Computed values

* Pd3Pt3Si2 [Pmmm]: LDA average volume per atom 13.9 Å^3/atom
* Si₇C₄Ge₃ [R3m], at p = 6 GPa: LDA average volume per atom 13.0 Å^3/atom
* LiAgIn₂S₄ [I4̄]: r2SCAN+D3(BJ) average volume per atom 23.3 Å^3/atom
* HfZrC2 [R-3m], -2% biaxial strain in the (0001) plane: PET-MAD-S 1.6 (machine-learned potential) average volume per atom 12.5 Å^3/atom
* Ba₂ZrTiO₆ [Pmm2], at p = 9 GPa: rigid-ion Morse (force field) (remark: doubtful) average volume per atom 13.2 Å^3/atom
* SnSe [P4/nmm]: rev-vdW-DF2 average volume per atom 27.5 Å^3/atom; vs expt.: SnSe (Fm-3m): volume = 27.27 Å³/atom (diffraction)
* Mg2Zn3O5 [Imm2], -1.5% uniaxial strain along [100]: rigid-ion Morse (force field) average volume per atom 11.8 Å^3/atom
* rubidium fluoride (RbF) [Fm3̄m], -1% uniaxial deformation along [110]: PBE average volume per atom 22.9 Å^3/atom; vs expt.: unstrained RbF (Fm-3m): volume = 22.43 Å³/atom (diffraction)
* WMoTe₄ [P6̄m2], at p = 3 GPa: rev-vdW-DF2 average volume per atom 24.1 Å^3/atom
* 10H-silicon carbide [P3m1], -2.4% uniaxial deformation along [0001]: GFN1-xTB (tight binding) average volume per atom 11.1 Å^3/atom; vs expt.: unstrained SiC (P3m1): volume = 10.34 Å³/atom (diffraction)
* Sn2Si3 [Cm], -1% biaxial strain in the (001) plane: GFN1-xTB (tight binding) average volume per atom 25.4 Å^3/atom
* PbSrHf2O6 [P4/mmm]: PBEsol average volume per atom 14.0 Å^3/atom
* germanium oxide (GeO₂) [Fm3̄m]: PBEsol average volume per atom 9.0 Å^3/atom; vs expt.: GeO2 (P42/mnm): volume = 9.20 Å³/atom (diffraction)
* CdHg₂Te₃ [C2], +0.75% uniaxial deformation along [100]: PET-OMAD-S (machine-learned potential) average volume per atom 30.2 Å^3/atom
* Nb₂MoN₃ [P6̄m2]: SevenNet-l3i5 (machine-learned potential) average volume per atom 10.9 Å^3/atom
* orthorhombic chromium monoboride, +2% uniaxial deformation along [010]: PET-OMat-S (machine-learned potential) average volume per atom 8.4 Å^3/atom; vs expt.: unstrained CrB (Cmcm): volume = 8.55 Å³/atom (diffraction)